Calculated properties

tetragonal Y₃Rh₂Ag (space group P4/mmm), (001) plane strained biaxially by +0.75%; PET-OMAD-S (machine-learned potential); volume per atom: 21 Å^3/atom
monoclinic Cd₂MgHg₂ZnS₆ (space group Cm); DFT-PBEsol; volume per atom: 24 Å^3/atom
orthorhombic InGaPSb (space group Pmm2), uniaxially strained by +1.5% along [100]; CHGNet 0.3.0 (machine-learned potential) (remark: doubtful: it relaxed to a cell whose proportions differ from the given one's by over 8%); volume per atom: 27 Å^3/atom
NbMoS4 (space group Amm2); HSE06+D3(BJ); volume per atom: 17 Å^3/atom
monoclinic Mg₂ZnC₃N₆ (space group C2/m), at 16 gigapascals; PET-MAD-S 1.6 (machine-learned potential); volume per atom: 9 Å^3/atom
tetragonal Ga₂AsSb (space group I-42d); HSE12; volume per atom: 26 Å^3/atom
rhombohedral TlPbBr₃ (space group R3c); BEEF-vdW; volume per atom: 41 Å^3/atom
trigonal HfTi₂SSe₅ (space group P3m1); r2SCAN+D3(BJ); volume per atom: 23 Å^3/atom
trigonal Ge₃C (space group P3m1), (10-10) plane strained biaxially by -2.4%; DFT-PBEsol; volume per atom: 16 Å^3/atom
trigonal Mg₂Pd (space group P-3m1); MS1; volume per atom: 17 Å^3/atom
monoclinic Cu₂Al₂SO₃ (space group Cm); DFT-PBEsol; volume per atom: 11 Å^3/atom
trigonal ScAuS₂ (space group P3m1); PET-MAD-S 1.6 (machine-learned potential); volume per atom: 21 Å^3/atom
rock-salt sodium bromide; DFT-PBEsol; volume per atom: 26 Å^3/atom; vs observed: volume 26.65 Å³/atom (305 K, diffraction)
hexagonal Mg₄PtAgGe₂ (space group P-6m2); hybrid DFT (HSE06); volume per atom: 19 Å^3/atom
antiperovskite Li₃SeF; SevenNet-l3i5 (machine-learned potential); volume per atom: 13 Å^3/atom
cubic Fr₂LuInI₆ (space group Fm-3m); r2SCAN+D3(BJ)-ATM; volume per atom: 49 Å^3/atom
tetragonal dihafnium silicide (Hf₂Si) (space group I4/mcm), (001) plane strained biaxially by +2.4%; BEEF-vdW; volume per atom: 19 Å^3/atom
cubic Be₄S₃O (space group P-43m); AM05; volume per atom: 12 Å^3/atom
HgIn4P4S (space group R3m); SevenNet-0+D3(BJ) (machine-learned potential); volume per atom: 26 Å^3/atom
tetragonal Ba₂SrIn (space group P4/mmm); HISS+SOC; volume per atom: 51 Å^3/atom
Rb2MgGeO4 (space group I-4); DFT (r2SCAN); volume per atom: 17 Å^3/atom
trigonal Hf₂NbSe₂Te₄ (space group P3m1), uniaxially strained by +1% along [11-20]; HSE06+D3(BJ); volume per atom: 25 Å^3/atom
cubic Sc₃AlN₄ (space group Pm-3m), at 15 gigapascals; WC; volume per atom: 10 Å^3/atom
trigonal HfSSe (space group P3m1); r2SCAN+D3(BJ); volume per atom: 24 Å^3/atom